DFT results

| Crystal | Space group | Theory | Cell volume per atom [Å^3/atom] | measured |
|---|---|---|---|---|
| Rh-Sn compound RhSn | P6_3/mmc, hexagonal | PBEsol | 18.8 | RhSn (P213): volume 16.92 Å³/atom (diffraction) |
| HfAl | P-6m2 | PET-OMat-S (machine-learned potential) | 19.6 | - |